Simulation summary

DFT-PBEsol gives GePbC2 (space group P-4m2) a directional harmonic mean hole mass ⟨1/mh*⟩⁻¹ of 0.120 m0, a Voigt–Reuss–Hill shear modulus of 93.02 GPa, a Young's modulus (Voigt–Reuss–Hill average) of 227.1 GPa, an elastic constant C11 of 283.7 GPa and an elastic constant C12 of 31.31 GPa.
PET-OMAD-S (machine-learned potential) gives face-centered cubic iridium a vL (polycrystal) of 5.675 km s⁻¹, a polycrystalline transverse sound velocity of 3.382 km s⁻¹ and a Debye temperature from elastic constants of 462.1 K. Experiment gives it a longitudinal speed of sound of 5380 m/s (fcc, 293 K), a transverse speed of sound of 3050 m/s, or 3.05 km/s (fcc) and a Debye temperature of 430 K (moderate-temperature value).
MACE-MPA-0 (machine-learned potential) gives antiperovskite La3AlN (space group Pm-3m) (using the La3InN cell parameters) a compression modulus of 56 GPa.
DFT (r2SCAN) gives ZrVC2 (space group P4/mmm) a ⟨ρλ⟩ (orientational average) of 10.44 10⁻¹⁶ Ω m², a basal-plane ρλ of 13.04 10⁻¹⁶ Ω m², an out-of-plane (c-axis) ρλ product of 7.455 10⁻¹⁶ Ω m², a Poisson's ratio νH in the Hill approximation of 0.211, a vL (polycrystal) of 8.900 km s⁻¹ and a polycrystalline transverse sound velocity of 5.388 km s⁻¹.
DFT-PBEsol predicts that Au2CuIn (space group P3m1) has a volumetric mass density of 13.97 g cm⁻³, a nearest-neighbor distance averaged over all atoms of 2.711 Å, an a of 3.012 Å, a unit-cell parameter c of 8.659 Å and an average nearest-neighbor distance at the 12-coordinate Cu site of 2.837 Å.
DFT-PBEsol predicts that Mg3NF3 (space group Pm-3m) ((111) in-plane biaxial strain of -1.2%) has a volume per atom of 10.5 Å³ per atom. Experiment gives unstrained Mg3NF3 (Pm-3m) a volume of 10.71 Å³/atom (diffraction).
DFT-PBEsol gives C15 ZrMo2 (pressurized to 2.5 GPa) a calculated band gap of 0.00 eV. In the lab, ZrMo2 (Laves, Fd-3m) at ambient pressure shows a band gap of 0 eV (a metal, no gap).
PET-MAD-S 1.6 (machine-learned potential) gives K4CdAs2 (space group R-3m) a volume per atom of 38.4 Å³ per atom. As measured, K4CdAs2 (R-3m) has a volume of 38.42 Å³/atom (diffraction).
DFT (r2SCAN) predicts that LaB6 (space group Pm-3m) (-2.4% biaxial strain in the (001) plane) has a bulk resistivity at room temperature of 5.8 μΩ-cm. As measured, unstrained LaB6 (Pm-3m) has a resistivity of 15 μΩ cm (300 K).
r2SCAN+SOC gives antifluorite Li2Se (space group Fm-3m) an electron effective mass m* of 0.37 m0.
DFT-PBE gives rock-salt TaC (space group Fm-3m) (+1.2% uniaxial strain along [001]) a volume per atom of 11.3 Å³ per atom. Measurements on unstrained TaC (Fm-3m) find a volume of 11.04 Å³/atom (diffraction).
DFT-PBEsol predicts that α-Zr (space group P63/mmc) (-1% biaxial strain in the (0001) plane) has a calculated band gap of 0.00 eV. In experiments on unstrained Zr (hexagonal, P63/mmc), the band gap is 0 eV (a metal, no gap).
RPBE predicts that Li3Au (space group Fm-3m) has a calculated band gap of 0.00 eV.
DFT (r2SCAN) gives B2 VRu (space group Pm-3m) a volume per atom of 13.4 Å³ per atom. In experiments on it, the volume is 13.37 Å³/atom (diffraction).
DFT-PBE gives Ca2ZnN2 (space group I4/mmm) a volume per atom of 16.3 Å³ per atom. As measured, it has a volume of 16.26 Å³/atom (diffraction).
PET-OMat-S (machine-learned potential) predicts that hexagonal LiO (space group P63/mmc) (+3% biaxial strain in the (11-20) plane) has a volume per atom of 8.7 Å³ per atom. Experiment gives unstrained LiO (P63/mmc) a volume of 8.37 Å³/atom (diffraction).